Simulation summary

When a sheet of SnCuO2 (space group P4mm) (3 layers) is calculated with LDA+U, the theoretical bandgap energy is 0.00 eV.

We ran HSE06@PBE on W2S3Te (space group Pmn21) and found that its theoretical bandgap energy is 1.12 eV.

When a sheet of WSSe (space group Imm2) (1 layer) is calculated with rev-vdW-DF2, the theoretical bandgap energy is 1.66 eV. As measured, WSSe (P3m1) has an optical gap of 1.9 eV (film, 1 layer, 0 K, photoluminescence).

When KTlBr2 (space group No. 164) is calculated with HSE06@PBE, the theoretical bandgap energy is 3.97 eV.

When the (100) surface of GaPSe4 (space group No. 82) (film 6.0 angstroms in thickness) is calculated with revPBE, the theoretical bandgap energy is 1.59 eV.

We ran HSE06@PBE on ordered Hf0.5Zr0.5Br4 (space group No. 3) and found that its theoretical bandgap energy is 4.19 eV.

When the (11-20) surface of ScHgGaO4 (space group R3m) (5.0 Å film) is calculated with GGA-PBEsol, the theoretical bandgap energy is 2.48 eV.

When 3R-MoTe2 (space group R3m) is calculated with r²SCAN, the theoretical bandgap energy is 0.86 eV. Measurements on MoTe2 (2H (alpha), P63/mmc) find a band gap of 0.96 eV (77 K, scanning tunneling spectroscopy).

We ran GGA-PBE on wurtzite BeTe (space group P63mc) and found that its theoretical bandgap energy is 2.24 eV. In the lab, BeTe (zinc blende, F-43m) shows a band gap of 2.8 eV (300 K, indirect, optical reflection).

When ordered Mg0.5Zn0.5O (space group No. 123) is calculated with HSE, the theoretical bandgap energy is 3.22 eV. In experiments on Mg0.5Zn0.5O (alloy, P63mc), the band gap is 4.5 eV (film).

When RuCoNi3Al5 (space group No. 38) is calculated with GGA-PBEsol, the theoretical bandgap energy is 0.00 eV.

We ran SCAN on Zn2SnGeO6 (space group No. 12) and found that its theoretical bandgap energy is 1.97 eV.

We ran HSE on a sheet of SnGeSSe (space group No. 6) (2L) and found that its theoretical bandgap energy is 1.36 eV.

When the (010) surface of β-NaFeO2-type MgSiN2 (film 9.7 angstroms in thickness) is calculated with PBE0@PBE, the theoretical bandgap energy is 4.96 eV. In the lab, bulk MgSiN2 (Pna21) shows a band gap of 5.6 eV (X-ray emission and absorption).

We ran GGA-PBE on the (11-20) surface of Mg2Sb3 (space group No. 164) (film 9.6 angstroms in thickness) and found that its theoretical bandgap energy is 0.00 eV.

We ran r2SCAN+D4 on Rb2AlGaO4 (space group I-4m2) and found that its theoretical bandgap energy is 3.82 eV.

We ran r²SCAN on TiWN2 (space group No. 44) and found that its theoretical bandgap energy is 0.00 eV.

When TlSbTe2 (space group No. 166) is calculated with r²SCAN, the theoretical bandgap energy is 0.33 eV.

We ran HSE06@PBE on the (11-20) surface of ordered ZnS0.5Te0.5 (space group No. 160) (film 6.2 angstroms in thickness) and found that its theoretical bandgap energy is 2.72 eV. Measurements on bulk ZnS0.5Te0.5 (alloy) find a band gap of 2.36 eV.

We ran SCAN on the (110) surface of rock-salt SrS (space group Fm-3m) (12.7 Å film) and found that its theoretical bandgap energy is 2.56 eV. In experiments on bulk SrS (rock salt, Fm-3m), the band gap is 4.3 eV (indirect).

We ran HSE06@PBE on the (110) surface of ordered Ge0.5Si0.5O2 (space group No. 20) (film 10.0 angstroms in thickness) and found that its theoretical bandgap energy is 5.48 eV.

When a sheet of PtS2 (space group P-3m1) (2 layers) is calculated with DFT-LDA, the theoretical bandgap energy is 0.68 eV. In the lab, PtS2 (P-3m1) shows an optical gap of 1.6 eV (nanostructure, 1 layer).

We ran HSE06@PBE on the (110) surface of NbNO (space group No. 109) (film 7.0 angstroms in thickness) and found that its theoretical bandgap energy is 3.33 eV. Experiment gives NbNO (P21/c) a band gap of 2.1 eV (film).

We ran GGA-PBE on a (111) film of La3In (approximately 9 Å thick, with Sn on the outermost In sites) and found that its theoretical bandgap energy is 0.00 eV.